| Crystal | Space group | System | Method | Remark | Cell volume per atom [Å^3/atom] | expt. |
|---|---|---|---|---|---|---|
| HfC | P3m1 | - | DFT (LDA) | - | 13.5 | - |
| TlBiS₂ | R3̄m | - | DFT-PBE | - | 27.8 | volume 26.59 Å³/atom (295 K, diffraction) |
| CsCl-type ZrRu | - | - | MACE-MPA-0 (machine-learned potential) | - | 17.6 | volume 17.16 Å³/atom (diffraction) |
| MoSSe | P6₃mc | - | PET-MAD-S 1.6+D3(BJ) (machine-learned potential) | - | 19.1 | - |
| InGaAl₂P₄ | P4̄m2 | - | DFT-PBE | - | 22.1 | - |
| HfTiVN₃ | I4mm | (001) biaxial strain, ε = -1% | DFT-PBEsol | - | 9.7 | - |
| MnNbO4 | Cmmm | - | PET-OMat-S (machine-learned potential) | not the ground state | 12.0 | - |
| Ca₂WTeO₈ | I4̄ | (100) biaxial strain, ε = -1% | DFT-r2SCAN | - | 13.0 | - |
| TiSi₄C₅ | P3m1 | - | GFN1-xTB (tight binding) | - | 11.3 | - |
| Re₃FeSi₄ | R3 | - | PET-OMat-S (machine-learned potential) | - | 13.3 | - |
| CsKAgLaCl₆ | F4̄3m | - | DFT-r2SCAN | - | 32.5 | - |
| Sc₂InGaO₆ | R3 | - | DFT-PBE | - | 11.8 | - |